{"formula": "Ag2 O4 W1", "sg": "P1̄", "xc": "DD-r²SCANH with spin-orbit coupling", "DD-r²SCANH direct–fundamental gap difference E_g,dir − E_g [eV]": 0.08}
{"formula": "C1 Co1 Y1", "sg": "P4₂/mmc", "xc": "r²SCAN+rVV10", "shear modulus G [GPa]": 69, "Young's modulus (Y) [GPa]": 178}
{"formula": "B2 Mn5 Si1", "sg": "I4/mcm", "xc": "r²SCAN+rVV10", "volume per atom [A^3/atom]": 10}
{"formula": "Ag2PbGeS4", "sg": "Ama2", "xc": "an optimally tuned hybrid with spin-orbit coupling", "calculated band-gap energy [eV]": 2.0, "measured": "band gap 1.68 eV (orthorhombic)"}
{"formula": "Y8Rh5C12", "sg": "C2/m", "case": "(201) surface", "xc": "r2SCAN", "remark": "on the Y side of (201), next to Y", "H₂ dissociation barrier relative to the adsorbed molecule at the r2SCAN level [eV]": 0.04, "dissociative chemisorption energy of H₂ with fragments on neighbouring sites at the r²SCAN level [eV]": -1.33, "r2SCAN transition-state energy for H₂ dissociation [eV]": -0.21}
{"formula": "Fe5 Ga3", "sg": "Cmmm", "xc": "r2SCAN", "shear modulus G [GPa]": 51, "Young's modulus (Y) [GPa]": 138}
{"formula": "Fe2 O6 Sr1", "sg": "P3̄1m", "xc": "r2SCAN", "net magnetic moment μ [μ_B/atom]": 0.0}
{"formula": "Hf5 Ni1 Sn3(112̄0) surface", "sg": "P6₃/mcm", "case": "no spin", "xc": "r2SCAN", "work function Φ [eV]": 4.2}
{"formula": "monoclinic InVO₄", "sg": "C2/m", "xc": "r2SCAN", "shear modulus G [GPa]": 41, "Young's modulus (Y) [GPa]": 113}
{"formula": "wurtzite ZnO", "xc": "r2SCAN", "vertical energy gap from the conduction band edge to the next band up [eV]": 4.64, "minimum energy spacing between the highest and second-highest valence bands near the band edge [eV]": 0.00, "m_h* along the lightest direction [mₑ]": 1.63, "hole effective mass in the heaviest direction [mₑ]": 2.69, "absolute VBM offset between spin channels [eV]": 0.00, "vertical energy spacing from the valence band edge to the next band below [eV]": 0.00, "measured": "hole mass 0.59 m_e (wurtzite)"}
{"formula": "B1 ZrN", "xc": "r2SCAN", "mass per unit volume [g/cm3]": 7.25, "E_hull (compound itself excluded from the hull) [meV per atom]": 15, "cohesive energy [eV atom⁻¹]": 7.17, "DOS(E_F) [per eV per atom]": 0.33, "measured": "density 7.349 g/cm³ (NaCl type, X-ray density), cohesive energy 7.51 eV per atom (cubic, atomization energy from thermochemical data at 298 K)"}
{"formula": "AlB2-type TaB2", "sg": "P6/mmm", "xc": "r2SCAN", "volume per atom [A^3/atom]": 9, "measured": "volume 8.98 Å³/atom (diffraction)"}
{"formula": "Ag2In2GeSe6", "sg": "Cc", "xc": "r2SCAN", "shear modulus G [GPa]": 16, "Young's modulus (Y) [GPa]": 40}
{"formula": "MnTh4O4Se5", "sg": "I4/mmm", "xc": "r2SCAN", "calculated band-gap energy [eV]": 0.1}
{"formula": "CuHg2BSe4", "sg": "I-4", "case": "(102) surface", "xc": "r²SCAN+rVV10", "surface energy σ [J m⁻²]": 0.4}
{"formula": "Ag1 O8 Ru1 S2", "sg": "C2/m", "xc": "r2SCAN", "highest magnetic moment on any atom [μB]": 0.62, "magnetization [T]": 0.00, "min(E_non-FM) − E_FM [meV per magnetic atom]": -16}
{"formula": "yellow-phase RbSnI3", "sg": "Pnma", "xc": "r²SCAN+rVV10", "mass per unit volume [g/cm3]": 4.71, "E_hull (compound itself excluded from the hull) [meV per atom]": -15, "cohesive energy [eV atom⁻¹]": 2.76}
{"formula": "Mn2 O8 V3", "sg": "C2/m", "case": "ion: Cu, by: interstitial, directions: 1", "xc": "a learned potential (on structures that it relaxed and DFT didn't)", "MLFF-predicted migration energy E_m of Cu_i along the easiest route [eV]": 0.164}
{"formula": "N9 Sb1", "sg": "P1̄", "xc": "DD-r²SCANH with spin-orbit coupling", "DD-r²SCANH direct–fundamental gap difference E_g,dir − E_g [eV]": 0.06}
{"formula": "Ge1 Pt1 Sc2(100) surface", "sg": "P2₁/m", "xc": "RPBE", "ΔE_H (RPBE) [eV]": -0.35, "adsorption energy of CH₃ calculated with the RPBE functional [eV]": 0.61, "energy of adsorption of H minus that of CH₃ using the Hammer–Hansen–Nørskov revised PBE (RPBE) functional [eV]": -0.96}
{"formula": "Fe6Co", "sg": "R-3m", "xc": "r2SCAN", "incompressibility [GPa]": 187}
{"formula": "MoGe2", "sg": "P6222", "case": "(10-10) surface", "xc": "r2SCAN", "surface energy σ [J m⁻²]": 1.5}
{"formula": "La1 N2 O1 Ta1", "sg": "Fmmm", "xc": "r²SCANh", "E_form [eV atom⁻¹]": -2.2}
{"formula": "LiGeAsTe", "sg": "Pca21", "xc": "r2SCAN", "clamped-ion permittivity ε_∞ computed with the r2SCAN functional": 8.91}